Simulation summary

1. RuOs2Pd4 in C2/m: PET-MAD-S 1.6 (machine-learned potential) transverse speed of sound in a polycrystal 2.566 km/s, elastic Debye temperature 351.3 K
2. NiAsO₄ in I4₁md, no. 109: HSE06 largest spin moment on one atom 1.112 μB
3. KBaBi intermetallic in P6₃/mmc, no. 194: HSE12s computed band gap 0.3 eV
4. CoCuAl₂ intermetallic in Cmme, no. 67: LDA volume 12 Å³/atom
5. Ga7AlP7As in Cm, neutral P vacancy (site 5 of 7), 32-atom cell: r2SCAN computed gap between filled and empty levels 0.000 eV
6. cubic cesium lead bromide in Pm-3m, no. 221: HSE06 hole mass (harmonic mean over directions) 0.174 m_e [experiment: CsPbBr3 (Pnma): hole mass = 0.26 m_e (angle-resolved photoelectron spectroscopy)]
7. titanium molybdenum niobium sulfide TiMo₂NbS₈ in Imm2, no. 44, neutral S monovacancy (site 3 of 4), 24-site supercell, all Δμ = 0 relative to the elemental phases: HSE06+D3(BJ) (remark: doubtful: it includes the strain energy of another functional's geometry) formation energy 4.1 eV
8. Ta2NbVN4 in P-6m2, (11-20) surface, 5.8 Å film: PBEsol largest spin moment on one atom 0.607 μB
9. Ti₂Pt₃Cu₃ intermetallic in R32, no. 155: HSE06 density of states within about 0.2 eV of the Fermi level 0.285 states/eV per atom
10. CaCu2Al2 in P4/nmm, (100) surface, 6.2 Å film: LDA computed band gap 0.0 eV
11. TaRh8 in I4/mmm, (110) surface, 11.4 Å film: r2SCAN density of states within about 0.2 eV of the Fermi level 1.283 states/eV per atom
12. lanthanum gallium antimonide La₂GaSb₄ in P-4m2, no. 115, neutral La monovacancy, 28-site supercell, all Δμ = 0 relative to the elemental phases: PBEsol formation energy 3.6 eV
13. Au₂SnBi intermetallic in Pmmn, no. 59: v2-sregTM density of states within about 0.2 eV of the Fermi level 0.412 states/eV per atom
14. TaIr₂Cu intermetallic in P4/mmm, no. 123, substitutional Hf on the Ta site, site fraction 1/8: AM05 density of states within about 0.4 eV of the Fermi level 0.278 states/eV per atom
15. tantalum niobium silicide Ta₂NbSi₂ in P4/mbm, no. 127, (100) slab, d_slab = 6.7 Å: PET-OMAD-S (machine-learned potential) surface energy 2.7 J/m2
16. francium potassium niobium oxide FrK₂NbO₄ in I-42m, no. 121, (100) slab, d_slab = 9.7 Å: HISS ionization potential 6.9 eV